crystal  symmetry  case  method  remark  result  measured
CdP2  I4122  -  DFT-LDA  -  heat of formation -0.10 eV/atom  -
sodium palladium oxide (Na2Pd3O4)  Immm  -2% strain applied along the [001] axis  HSE  -  unit-cell edge length a 3.049 Å; b-axis lattice constant 5.454 Å; c lattice constant 13.01 Å; volumetric mass density 6.589 g/cm3; mean nearest-neighbour (NN) spacing 2.101 Å; shortest Na–neighbor distance in the first coordination shell 2.348 Å  unstrained Na2Pd3O4 (orthorhombic, Immm): density 6.5 g/cm³ (X-ray density, X-ray diffraction)
Zr3S2Se2Te2  C2/m  -  rVV10  -  electronic density of states near the Fermi level (within about 0.4 eV) 0.244 states/eV per atom; Hill-averaged shear modulus G_H 19.56 GPa; VRH Young's modulus 48.23 GPa; maximum phonon frequency at Γ (simulation cell) 301.5 cm^-1; polycrystalline Poisson's ratio ν (Hill average) 0.233  -
A15 Ta3Ge  Pm-3n  -  r²SCAN  without LO-TO splitting  top zone-centre optical mode 211 cm^-1  -
Mn2VO4  C2/m  on the lattice of Zn2VO4  rMS-RPBEl  -  net magnetic moment μ 1.57 Bohr magnetons per atom  -
intermetallic Sc2PdAu  Fm-3m  -  r²SCAN  -  heat of formation -0.90 eV/atom  -
rubidium tin antimonide (RbSnSb)  R3m  -  PET-OMat-S+D3(BJ) (machine-learned potential)  -  K_0 23 GPa  -
CuAg2Al3O6  C2/m  -  r²SCAN  doubtful  hole effective mass m_h* harmonically averaged over directions 3.021 m_0  -
Ba2Zn2O2SeTe  P3m1  -  r²SCAN  without LO-TO splitting  top zone-centre optical mode 584 cm^-1  -
ordered Cu2Sn0.5Ge0.5S3  Cm  +1% isotropic strain within the (100) plane  HSE  -  calculated minimum direct energy gap 0.702 eV; ΔE vs. the undeformed cell 1.713 meV atom⁻¹; mean in-plane stress σ_∥ (positive = tensile) 1.398 GPa  -
InGa3P3As  Amm2  +1% uniaxial strain along [001], other dimensions held  MACE-MPA-0+D3(BJ) (machine-learned potential)  without LO-TO splitting  top zone-centre optical mode 358 cm^-1  -
w-BN  P63mc  -4.5% strain along the [11-20] axis, no transverse cell relaxation  r²SCAN  -  calculated minimum direct energy gap 8.534 eV  BN (hexagonal (layered), P63/mmc): smallest direct gap 6.42 eV (film, 300 K, photocurrent excitation spectroscopy)